Computed values

| compound | symmetry | theory | result | measured |
|---|---|---|---|---|
| TiSn3S6Te2 | #156 | rVV10 | electronic density of states near the Fermi level (within about 0.4 eV) 0.335 states/eV per atom; arithmetic mean of the Voigt and Reuss shear moduli 16.59 GPa; Hill-averaged Young's modulus 42.98 GPa; elastic stiffness constant C11 90.98 GPa; elastic stiffness constant C12 35.87 GPa; elastic stiffness constant C13 16.21 GPa | - |
| TiCo2Ga | I4/mmm | r²SCAN | V/N 12.1 Å³/atom | TiCo2Ga (Fm-3m): volume 12.47 Å³/atom (diffraction) |
| Ta2Ru3 | #69 | HSE06 | V/N 15.5 Å³/atom | - |
| NaRuO3 | #11 | PBEsol+SOC | net spin moment 0.20 μB/atom | - |